formula, symmetry, case, functional, mean atomic volume [Å³ per atom], expt.
rhombohedral PdCoSe3, R3c, -, r2SCAN meta-GGA, 18.5, -
trigonal HgPbSeTe, P3m1, -, DFT (PBEsol), 35.7, -
orthorhombic Al2GaPAs2, Imm2, -2% (100) biaxial strain, GFN1-xTB (tight binding), 21.5, -
NaCl-type indium(III) antimonide, -, under an applied pressure of 1 GPa, vdW-DF-C09, 27.7, InSb (F-43m) at ambient pressure: volume = 33.85 Å³/atom (diffraction)
Ta4CrFe3, P4/mmm, -, DFT (PBEsol), 13.9, -
monoclinic Pt5Ir, C2/m, under an applied pressure of 8 GPa, HSE06 hybrid DFT, 14.6, -
L12 Pd3Cr, -, +1.6% (001) biaxial strain, r2SCAN+rVV10, 14.7, -
tetragonal Al2Ni2La, P4/nmm, -, DFT (PBEsol), 17.2, -
monoclinic ordered In0.2Ga0.8N, Cm, -, r2SCAN meta-GGA, 12.2, -
Cr4VSe8, P-3m1, -, DFT (PBEsol), 18.8, -
orthorhombic Pd2Co3Fe3, Fmmm, -, SevenNet-l3i5 (machine-learned potential), 12.4, -
orthorhombic NiPd3Ti2Ge3, Amm2, -, r2SCAN meta-GGA, 15.1, -
cubic Sc2GeO4, Fd-3m, -, BEEF-vdW, 13.6, -
rhombohedral CuCsF6, R-3, +1.5% (10-10) biaxial strain, PET-OMAD-S (machine-learned potential), 16.9, -
tetragonal ordered Sr0.5Ca0.5Te2, P4/nbm, +0.8% uniaxial deformation along [110], DFT (PBEsol), 31.9, -
orthorhombic NaAs3O4I2, Amm2, under an applied pressure of 4 GPa, DFT (PBEsol), 16.0, -
triclinic Ni2UP2O10, P-1, -, r2SCAN meta-GGA, 12.4, -
rhombohedral Al3PtNb2, R-3m, -, DFT (PBEsol), 15.4, -
Fe5B2Si, I4/mcm, +0.8% uniaxial strain along [100], DFT (PBEsol), 9.4, -
orthorhombic AlNbO4 (aluminium niobate), P21212, -1% (100) biaxial strain, vdW-DF-cx, 10.2, -
cubic RuScCs2O6, Fm-3m, -, DFT-LDA, 13.3, -
tetragonal BiPd12Mn2Sb, I4/mmm, "spin-polarized, FM", DFT (PBEsol), 15.3, -
Zn4S2SeTe, P4/mmm, -, DFT (PBEsol), 18.4, -
tetragonal Sn3SeTe2, I4/mmm, -, DFT (PBEsol), 29.5, -